{"formula": "GaAs (gallium arsenide)", "sg": "F-43m, cubic", "case": "O substituting for As at the Ga core of a 90° Shockley partial, Burgers vector 1/6⟨112⟩, line along ⟨110⟩, glide plane (111), core structure: glide set, with the double-period reconstruction, one defect per 16.0 Å of line", "xc": "r²SCAN", "shortest interatomic distance to O at the core in charge state +1 [Å]": 1.95, "net atomic charge of O at the dislocation core from Löwdin population analysis, charge state +1 [e]": -0.68, "distance from the dislocation core center to the most stable site, q = +1 [Å]": 1.0, "ΔV/V (Voronoi) of its most favorable site in the clean core (q = +1) [%]": 2.0}
{"formula": "Ir (iridium)", "sg": "Fm-3m, cubic", "case": "vacancy-assisted iron migration, on Ir's site, paired with a vacancy of Ir", "xc": "RPBE on r2SCAN geometries", "remark": "not checked against measurements", "migration energy for three-dimensional diffusion [eV]": 2.24, "E_saddle,max (solute hops) − E_min (solute–vacancy pair) [eV]": 1.27, "solute–vacancy binding energy (positive = attractive) [eV]": -0.06}
{"formula": "clean TiN(100) slab", "case": "C atom (in C3H9Si; bonded to 3 H and Si; one of 2 alike) of reacted SiMe3Cl (split into C3H9Si (on N and Ti) and Cl (on Ti)), coverage 0.86 per nm²", "xc": "r2SCAN on r2SCAN+rVV10 geometries", "remark": "other products may be lower", "initial-state Bader charge of C (no core hole) [e]": -0.76, "Bader atomic charge q(C) in the core-hole final state, hole charge counted [e]": -1.45, "ΔN_Bader of the adsorbate (core-hole state minus ground state, overestimates charge transfer)": 0.44, "max–min spread in initial-state C 1s chemical shifts among like atoms [eV]": 0.12}
{"formula": "ZrCu2Zn", "sg": "Fm-3m", "xc": "RPBE", "length of lattice vector a [Å]": 6.282, "experiment": "a = 6.18 Å (diffraction)"}
{"formula": "β-Si3N4(0001) with 6.0 NH2 and 6.0 NH per nm²", "case": "band of the antisymmetric Si-N stretch of NH bonded to two Si (one mode per cell) at the reacting site before the step N-H* + Hf(NEtMe)4 → N-Hf(NEtMe)3* + HNEtMe, 1.5 nm² cell", "xc": "rev-vdW-DF2", "remark": "such values missed their lab check in r2SCAN+rVV10; less sure, as it couples to atoms that were held", "harmonic frequency ω [cm-1]": 926}
{"formula": "gaseous InH2(AsH3)", "case": "name: (arsine)dihydridoindium", "xc": "ωB97M-V//ωB97X-D3(BJ)", "contribution of indium 5p atomic orbitals to the molecular orbital holding the excess electron in the relaxed anion [%]": 49, "contribution of indium 5s atomic orbitals to the molecular orbital holding the excess electron in the relaxed anion [%]": 28, "contribution of hydrogen 1s atomic orbitals to the molecular orbital holding the excess electron in the relaxed anion [%]": 20, "root-mean-square orbital radius r_rms of the excess electron (relaxed anion) [Å]": 2.1}
{"formula": "Mo (molybdenum)", "sg": "Im-3m, cubic", "case": "freestanding 0.44-nm-diameter nanowire oriented along the [100] direction, 3 atoms per repeat", "xc": "r²SCAN", "remark": "partly reconstructed from the ideal cut; magnetic here, unlike the bulk, perhaps spuriously", "N(E_F) [states/(eV atom)]": 0.359}
{"formula": "gas-phase dissociative electron attachment e⁻ + SiMe2(OiPr) → SiMe(OiPr) + CH3⁻", "xc": "B2GP-PLYP-D3(BJ)//ωB97X-D3(BJ)", "remark": "not checked against measurements", "thermodynamic threshold energy at 0 K [eV]": 2.22}
{"formula": "hydroxylated monoclinic ZrO2 (-111) surface with a bridging OH density of 4.5 nm⁻²", "case": "reaction O-[C3H9Si]* + Hf(NMe2)4 → O-Hf(NMe2)3* + [C3H9Si]NMe2 (Hf(NMe2)4 = tetrakis(dimethylamido)hafnium) at a full inhibitor layer of (dimethylamino)trimethylsilane (bound by SiMe3(NMe2) + H* → SiC3H9* + C2H7N; 3.0 per nm²), less one molecule per cell,, 1.33 nm² cell, gas at 10 Pa", "xc": "transition-state theory on r2SCAN+rVV10", "remark": "not checked against measurements; from a constrained structure, not a true saddle; the separated products may be too high; with estimated vibrations", "lg(r_net / s⁻¹) per site, competing pathways excluded, T = 150 °C": -17.4, "lg(r_net / s⁻¹) per site, competing pathways excluded, T = 250 °C": -15.2, "lg(r_net / s⁻¹) per site, competing pathways excluded, T = 350 °C": -13.8}
{"formula": "otherwise clean In0.25Ga0.75N(10-10) surface", "case": "reaction H* + H* → H2(g) (recombinative desorption) at two bonded surface atoms (Ga-H and N-H), 1.39 nm² cell", "xc": "ωB97M-V//r2SCAN+rVV10", "remark": "not checked against measurements; one random arrangement of the alloy", "energy of reaction to the separated products [eV]": 1.96, "ΔE_r to the adsorbed product state, prior to desorption [eV]": 1.80, "energy required to desorb the gaseous product [eV]": 0.16}
{"formula": "IrSi", "sg": "Pnma", "case": "(201) surface, outer planes as cut: Si/Si/Ir/IrSi at depths of 0.0/0.4/0.7/0.9 Å, axes: 5.6 × 3.3 × 6.3 Å", "xc": "rev-vdW-DF2", "remark": "not checked against measurements", "work function [eV]": 4.91, "experiment": "IrSi (Pnma): work function = 5.08 eV (photoemission in UHV)"}
{"formula": "gaseous [LiH]2", "case": "name: lithium hydride dimer", "xc": "ωB97M-V//ωB97X-D3(BJ)", "remark": "the ion is at best metastable", "Li 2s character of the excess-electron orbital in the rearranged anion [%]": 76, "H 1s character of the excess-electron orbital in the rearranged anion [%]": 6, "portion of the attached electron's MO in the rearranged anion not spanned by the occupied free-atom shells [%]": 18, "rms radius of the added electron's orbital after rearrangement of the anion [Å]": 3.2}
{"formula": "gaseous Zn(EtCp)", "case": "name: (ethylcyclopentadienyl)zinc", "xc": "ωB97M-V//ωB97X-D3(BJ)", "remark": "not checked against measurements", "IP_vert [eV]": 7.64, "adiabatic ionisation potential (AIP) [eV]": 7.29, "vertical electron affinity (VEA) [eV]": 1.20, "EA (adiabatic, anion made up of loosely associated fragments) [eV]": 1.82, "anion VDE (anion is a weakly bound complex of fragments) [eV]": 2.78}
{"formula": "AlH2(hfac)(ads) on Ru(0001)", "case": "hfac: hexafluoroacetylacetonate", "xc": "detailed balance with unit sticking on optB88-vdW//rev-vdW-DF2", "remark": "the same calculation in rev-vdW-DF2 missed its lab check on binding energies; some starts fell apart, so it may be short-lived", "log10 k_des(200 °C) in s⁻¹": -20.1, "log10 k_des(300 °C) in s⁻¹": -13.2, "log10 k_des(400 °C) in s⁻¹": -8.5}
{"formula": "anatase-structured TiO2", "case": "(100) film at 0% biaxial strain, space group I41/amd, the ideal anatase cell's axes", "xc": "r2SCAN+rVV10", "remark": "not checked against measurements", "length of lattice vector a [Å]": 3.775, "length of lattice vector b [Å]": 3.775, "c [Å]": 9.528, "V_f.u. [Å³]": 33.94}
{"formula": "Nb on Hf's site in a stack of monoclinic HfO2(010) between TiN(001) electrodes", "case": "3.1 Å from the electrode's outer plane at interface 1, in the monoclinic HfO2, at a site bonded to 7 O, 9.4×10¹³ per cm²", "xc": "LAK", "remark": "one site in one model; includes another atom's leaving its site; includes a wider rearrangement of the stack; not checked against measurements", "formation energy at the electrode's Fermi level (against bcc Nb and hcp Hf) [eV]": 2.72}
{"formula": "gaseous GeCl3(NiPr2)", "case": "name: trichloro(diisopropylamino)germane", "xc": "ωB97M-V without VV10//ωB97X-D3(BJ)", "μ [D]": 3.19}
{"formula": "a-InGaZnO4 (low density, 5.24 g/cc)", "case": "In atom (bonded to 4 O; 3.15 Å from the defect) at an O vacancy (charge 0; the missing O was bonded to 2 In, 1 Ga and 1 Zn; nearest metals Ga at 1.6 Å, Zn at 1.7 Å, In at 2.5 Å, In at 3.2 Å and Ga at 3.8 Å)", "xc": "LAK on r2SCAN geometries", "remark": "such values missed their lab check, which had only other elements; a learned potential made the glass", "quadrupole coupling constant C_Q of ¹¹⁵In [MHz]": -297}
{"formula": "clean GaN(000-1) with a 2×2 Ga-adatom reconstruction", "case": "neutral In atom on Ga's site, 1.05 nm² cell", "xc": "rev-vdW-DF2//r2SCAN+rVV10", "remark": "r2SCAN+rVV10 missed its lab check", "segregation energy from the sixth atomic layer to an adatom's place (negative if favourable) [eV]": -1.18, "segregation energy from the 6th to the 2nd atomic layer, negative if favorable [eV]": -1.01, "segregation energy from the sixth to the fourth atomic layer, negative if favourable [eV]": -0.05}
{"formula": "diamond cubic Si", "sg": "Fd-3m", "case": "interstitial H, charge 0, spin 1/2, about D3d symmetry, nucleus: Si with 4 Si at 2.36 Å, 6.64 Å from the atom with the most spin, mean of 2 alike", "xc": "PBEsol on HSE06 geometries", "remark": "this charge is never the stable one; probably depends on the cell's size", "∫(ρ↑ − ρ↓) dV over the atom's Voronoi cell [electrons]": 0.001}
{"formula": "α-cristobalite SiO2(101) surface with 4.9 single silanol groups per nm²", "case": "C atom (in C4H11NSi; bonded to 3 H and Si) of the adsorbed product of the step O-SiMe2(NMe2)* + H → O-SiMe(NMe2)(CH2)* + H2 (earlier: SiMe2(NMe2)2 binds at O-H and loses NMe2 as HNMe2), coverage 0.61 per nm²", "xc": "r2SCAN+rVV10", "remark": "the product may have lower forms", "C–H bond length [Å]": 1.09, "C–Si bond length [Å]": 1.85, "vertical position with respect to the top non-H surface atom prior to adsorption [Å]": 1.8}
{"formula": "chlorine incorporated in place of oxygen in an amorphous In-Zn-O network (In-to-Zn ratio of 1 to 3)", "case": "at an O site originally bonded to Zn at 1.97 Å, Zn at 1.99 Å, Zn at 2.06 Å, In at 2.22 Å, Fermi level at the conduction band minimum, against ½Cl2 and ½O2", "xc": "r²SCAN", "remark": "a learned potential made the glass; not checked against measurements; one site in one model; in a larger cell the conduction band may take its electrons", "formation energy of the defect in the -1 charge state [eV]": 4.18}
{"formula": "amorphous InZnO_x (In/Zn = 1/2)", "case": "In atom (neighbours O at 2.08, 2.14, 2.14, 2.18 and 2.24 Å; nearest metal Zn at 2.93 Å; 7.38 Å from the defect) at an O vacancy (charge +1; the missing O was bonded to 1 In and 3 Zn; nearest metals In at 2.2 Å, Zn at 2.4 Å, Zn at 2.5 Å, Zn at 2.6 Å and Zn at 3.3 Å)", "xc": "r²SCAN", "remark": "not checked against measurements; a learned potential made the glass; the structure isn't a minimum in HSE06; it may ionize in a larger cell; this method's Ga and In couplings were 30 to 70% too small in two measured radicals; the isotropic part lacks core polarization; this form is never the stable one in HSE06", "¹¹⁵In isotropic hyperfine coupling constant [MHz]": 17.2, "¹¹⁵In hyperfine coupling tensor principal component (smallest in magnitude) [MHz]": 16.8, "principal value of A(¹¹⁵In) with the second-largest magnitude [MHz]": 16.9, "¹¹⁵In A-tensor principal value (largest by absolute value) [MHz]": 17.8}
{"formula": "H-terminated Si0.5Ge0.5(100)-(2×1) (one H per dimer atom)", "case": "surface Si atom (bonded to Si and 2 Ge, and to O of the adsorbate; 0.1 Å below the adsorbate-free surface's top heavy atom) beside reacted HCOOH (turned into CH3O2 (with H from the slab, on Si)), coverage 0.82 per nm²", "xc": "r2SCAN+rVV10", "remark": "one random arrangement of the alloy; other products may be lower", "Si–Si bond length [Å]": 2.35, "min. Si-Ge bond distance [Å]": 2.40, "distance from Si to its farthest bonded Ge neighbor [Å]": 2.47, "Si–O(ads) bond length [Å]": 1.65}